Calculated properties

trigonal SrSiTeO6 (P312) / hybrid DFT (HSE06) / mean atomic volume: 12.8 A^3/atom
tetragonal SnZnLi2Se4 (I-4) / r2SCAN+rVV10 / mean atomic volume: 24.3 A^3/atom [measured: SnZnLi2Se4 (Pc): volume 24.45 Å³/atom (296 K, diffraction)]
hexagonal AlHf3B8 (P6/mmm) / DFT (r2SCAN) / mean atomic volume: 9.6 A^3/atom
hexagonal GaBaGe (P63/mmc) / DFT (r2SCAN) / mean atomic volume: 27.9 A^3/atom